DFT results

crystal & space group & case & expt. & method & volume [Å³ per atom] \\
\hline
TiRu$_4$Si$_5$ & P4/mmm & - & - & r2SCAN & 14 \\
La$_2$ThV$_2$N$_6$ & I4/mmm & - & - & PBEsol & 13 \\
CaHf$_4$O$_9$ & P1 & nonmagnetic calculation & - & r2SCAN & 12 \\
LaSi$_2$ (lanthanum disilicide) & P6/mmm & - & - & r2SCAN & 22 \\
perovskite CaMoO$_3$ & - & - & volume = 11.84 Å³/atom (diffraction) & r2SCAN+U & 12 \\
CdAs2 & I4122 & - & - & r2SCAN+rVV10 & 25 \\
Hf$_6$Pt$_8$N$_3$ & P-3 & nonmagnetic calculation & - & r2SCAN & 15 \\
CsMnSe$_2$ & P6$_2$22 & - & - & r2SCAN+rVV10 & 32 \\